Computed values

hexagonal PtCuAl6 (space group No. 187)
functional: LDA
remark: doubtful: it includes the strain energy of another functional's geometry
E_form: -0.24 eV/atom

monoclinic Ag2Al2S3Te (space group No. 5), uniaxially strained by +1.6% along [001]
functional: PET-MAD-S 1.6 (machine-learned potential)
cell volume per atom: 23.4 Å^3/atom

tetragonal Na5InF8 (space group No. 82)
functional: PET-MAD-S 1.6 (machine-learned potential)
VRH shear modulus G: 22.48 GPa
VRH-averaged elastic modulus E: 59.90 GPa
energy relative to the R-3m phase: 5.72 meV/atom
Poisson's ratio (Voigt–Reuss–Hill average): 0.332
vL (polycrystal): 4.761 km/s
transverse acoustic velocity vT in polycrystalline form: 2.386 km/s

triclinic Zr3Au3Zn3Al2Ga (space group No. 2)
functional: PET-OMat-S (machine-learned potential)
E_form: -0.45 eV/atom

rhombohedral Hf2ZrN2 (space group No. 160)
functional: r²SCAN
E_form: -1.67 eV/atom

monoclinic C10H4N2S2 (space group No. 14), under biaxial strain of +3% in the (010) plane
functional: r2SCAN+rVV10
remark: doubtful
hole conductivity effective mass (directional harmonic mean): 2.465 mₑ

orthorhombic CaV2O4 (space group No. 62)
functional: r²SCAN
remark: doubtful: the average over energy may be far from the value at the Fermi level itself, and can even change the other way
DOS within ~0.4 eV of EF: 0.417 states/eV per atom

NbW2 (space group Fd-3m), on the lattice of ZrW2
functional: PET-OMAD-S (machine-learned potential)
K0: 202 GPa

trigonal Mg2SnTe3 (space group No. 164)
functional: SCAN
calculated E_gap: 0.00 eV

monoclinic Rh2Ir4In7Sn (space group No. 6)
functional: HSE06
E_form: -0.18 eV/atom

monoclinic CsRbAg6Te4 (space group No. 12), uniaxially strained by -1.6% along [001]
functional: HSE06
calculated E_gap: 2.67 eV

monoclinic strontium copper tungstate (Sr2CuWO6) (space group No. 12)
functional: SevenNet-l3i5 (machine-learned potential)
cell volume per atom: 13.2 Å^3/atom
measured: Sr2CuWO6 (I4/m): volume = 12.32 Å³/atom (diffraction)

monoclinic KTlO (space group No. 12), uniaxially strained by -2.4% along [010]
functional: GW (G₀W₀@HSE06)
calculated E_gap: 2.40 eV

C3H8ClNO4 (space group P21/c), at 2 GPa
functional: PBEsol+D3(BJ)
conduction-band effective mass: 1.25 mₑ

rhombohedral CoIr2Pd3 (space group No. 155)
functional: HSE06
remark: doubtful: the cell isn't fully relaxed
calculated E_gap: 0.00 eV

trigonal TlMgSbBr6 (space group No. 149)
functional: vdW-DF3-opt2
conduction-band effective mass: 0.99 mₑ